Compound  Space group  System  Functional  Remark  Result  measured
Zr₄AsTe₅  C2/m  -  r²SCAN+rVV10  -  volume 27.2 Å³/atom  -
Li₃Fe₃OF₇  Cc  -  DFT-HSE06  -  calculated band gap 3.82 eV  -
SrNb₂O₄  Pbcm  -  DFT-r2SCAN  -  volume 13.4 Å³/atom  -
beta-Ti₃Au  -  spin-unpolarized  DFT-r2SCAN  -  volume 16.4 Å³/atom  Ti3Au (Pm-3n): volume = 16.54 Å³/atom (diffraction)
Sr₃TiVO₇  I4mm  -  r²SCAN+U  -  volume 12.8 Å³/atom  -
Ca3InN  Pm-3m  -  DFT-r2SCAN  -  bulk modulus 53 GPa  -
Al2SiTe  I-42d  -  DFT-r2SCAN  -  calculated least direct gap 1.29 eV  -
TbMnO₄  I4₁/amd  -  r²SCAN+U  4f levels left out  calculated least direct gap 1.87 eV; calculated band gap with spin-orbit coupling 1.74 eV  -
zinc-blende CdTe  F-43m  -  r²SCAN+rVV10  -  volume 34.6 Å³/atom  volume = 34.01 Å³/atom (diffraction)
C14 Laves phase NbCo₂  -  -  DFT-r2SCAN  -  volume 13.1 Å³/atom  NbCo2 (Fd-3m): volume = 12.95 Å³/atom (diffraction)
MgCo₄(TeO₃)₄Cl₂  C2/c  -  r²SCAN+U+rVV10  -  net moment 0.00 μB/atom  -
La3In5TaO14  P321  -  DFT-r2SCAN  -  energy of formation -2.51 eV/atom  -